We ran r2SCAN meta-GGA on Y2Sc2InN5 (C2/m) and found that its density is 5.780 g/cm³, its mean distance to the nearest neighbour is 2.295 Å, its lattice constant a is 5.760 Å, its lattice constant b is 16.69 Å, its lattice constant c is 5.755 Å and its β of the conventional cell is 109.9 °. We ran rev-vdW-DF2 on Mo₂Al₃ (I4/mmm) (on the lattice of Fe2Al3) (remark: doubtful) and found that its density of states within about 0.2 eV of the Fermi level is 0.845 states/eV per atom. We ran DFT (PBEsol) on WCu4 (R-3m) and found that its formation energy is 0.21 eV per atom. We ran r2SCAN meta-GGA on Al₃S₄ (C2/m) and found that its volume is 17.6 Å³ per atom. When TiNb₂Ru₄Al (R-3m) (+2% biaxial strain in the (0001) plane, other dimensions held) is calculated with DFT (PBEsol), the density of states within about 0.2 eV of the Fermi level is 0.506 states/eV per atom, the energy relative to the unstrained cell is 19.68 meV/atom and the mean in-plane stress, positive in tension is 10.15 GPa. We ran SOGGA on CsCoS₂ (Immm) (-2.25% biaxial strain in the (100) plane, other dimensions held) and found that its net magnetic moment is 0.21 μB per atom. When TlS (I4/mcm) (on the lattice of TlSe) is calculated with DFT (PBEsol), the hole mass (harmonic mean over directions) is 0.622 m_e. Experiment gives unstrained TlS (tetragonal, I4/mcm) a hole mass of 0.11 m_e (density-of-states). When SrPdNiSi₅ (Imm2) is calculated with DFT (PBEsol), the volume is 16.3 Å³ per atom. When CdIn₂S₄ (R-3m) is calculated with SCAN0, the calculated smallest direct gap is 2.763 eV. When CdIn2S4 (phase not stated) is measured, the smallest direct gap is 2.65 eV (77 K, photovoltaic effect). When AgSbSe (Pnma) (-0.8% uniaxial strain along [001]) is calculated with SG4, the energy relative to the unstrained cell is 0.129 meV/atom and the uniaxial stress, positive in tension is -0.182 GPa. When Ti₅Pt₄Au (P4/mmm) is calculated with EAM (force field) (remark: without LO-TO splitting), the highest zone-center phonon frequency is 243 cm⁻¹. When HfFeAs (P-62m) (on the lattice of NbFeAs) is calculated with r2SCAN meta-GGA (remark: doubtful: it relaxed to a cell whose proportions differ from the given one's by over 8%), the elastic constant C33 is 299.2 GPa, the elastic constant C44 is 129.1 GPa, the Poisson's ratio (Hill average) is 0.339, the longitudinal speed of sound in a polycrystal is 5.003 km/s, the transverse speed of sound in a polycrystal is 2.471 km/s and the elastic Debye temperature is 338.3 K. When CrNi₃Te₄ (R3m) (spins parallel) is calculated with DFT-LDA, the net magnetic moment is 0.15 μB per atom. When Pd₂Si₅GeP₄ (P1) is calculated with HSE06 hybrid DFT, the volume is 17.2 Å³ per atom. When GaBiSe₂Te (P3m1) (-0.8% biaxial strain in the (0001) plane) is calculated with PBEsol+D3(BJ), the density of states within about 0.2 eV of the Fermi level is 0.082 states/eV per atom. We ran PET-MAD-S 1.6 (machine-learned potential) on γ-CuBr (F-43m) and found that its volume is 22.5 Å³ per atom. As measured, CuBr (F-43m) has a volume of 23.09 Å³/atom (diffraction). We ran r²SCAN+D3(BJ) on Ga₄Se₃S (P6₃mc) (-1.2% uniaxial strain along [1-100]) and found that its mean electron effective mass is 0.42 electron masses. When MnFe₃Co₂Pd₂ (Amm2) (at 15 GPa) is calculated with r2SCAN meta-GGA, the density of states within about 0.2 eV of the Fermi level is 0.723 states/eV per atom, the spin polarisation near the Fermi level is -67.04 % and the largest spin moment on one atom is 3.375 μB. We ran DFT-LDA on CuPt (Pmma) (remark: doubtful: it includes the strain energy of another functional's geometry) and found that its formation energy is -0.09 eV per atom. When SiGeO₄ (I-4) is calculated with vdW-DF2, the bulk modulus is 30 GPa. When Gd2OS2 (P21/c) is calculated with PBE+U, the formation energy is -2.91 eV per atom. When PuGa (Pm-3m) is calculated with DFT (PBEsol), the density of states within about 0.2 eV of the Fermi level is 2.727 states/eV per atom, the mean Fermi velocity is 1.570 10⁵ m/s, the spin polarisation near the Fermi level is 70.73 %, the largest spin moment on one atom is 5.241 μB and the energy relative to the I4/mmm structure is 104.2 meV/atom. We ran r2SCAN meta-GGA on Nb₂Os₃Co (R-3m) and found that its density is 15.03 g/cm³, its mean distance to the nearest neighbour is 2.624 Å, its lattice constant a is 5.085 Å, its lattice constant c is 12.07 Å and its mean distance from the Os site to its 6 nearest neighbours is 2.525 Å. When Ag₂MnGaSe₄ (Aem2) is calculated with HSE06 hybrid DFT, the net magnetic moment is 0.51 μB per atom. When Pb₂MgZnSe₄ (Pmmm) is calculated with SevenNet-0 (machine-learned potential), the volume is 25.5 Å³ per atom. We ran HSE06 hybrid DFT on NbW₇ (P4/mmm) (at 4 GPa) and found that its density of states within about 0.2 eV of the Fermi level is 0.309 states/eV per atom. We ran PET-MAD-S 1.6 (machine-learned potential) on KTcCl6 (R-3m) and found that its formation energy is -1.13 eV per atom. When ZrRhGa (P-6m2) is calculated with DFT (PBEsol) (remark: without LO-TO splitting), the highest zone-center phonon frequency is 242 cm⁻¹. When Ta₆Pd₇ (R-3m) is calculated with DFT (PBEsol), the formation energy is -0.19 eV per atom. When tetragonal WO₃ (P4/ncc) (-0.75% uniaxial strain along [001]) is calculated with r2SCAN meta-GGA, the onset of strong absorption (10 per μm) is 2.289 eV, the refractive index at 589 nm is 3.059, the refractive index at 193 nm is 1.131 and the extinction coefficient at 193 nm is 1.137. Measurements on unstrained WO3 (P21/c) find a refractive index of 2.5 (single crystal, 298 K, mean of principal indices, modified Chaulnes method). We ran DFT-LDA on CaPtO₃ (Cmcm) (+2.25% shear strain between [100] and [010]) and found that its mean electron effective mass is 1.03 electron masses. We ran PET-OMAD-S+D3(BJ) (machine-learned potential) on Al₆Te₂Se₃S (P3m1) (-2% biaxial strain in the (0001) plane) and found that its volume is 23.8 Å³ per atom.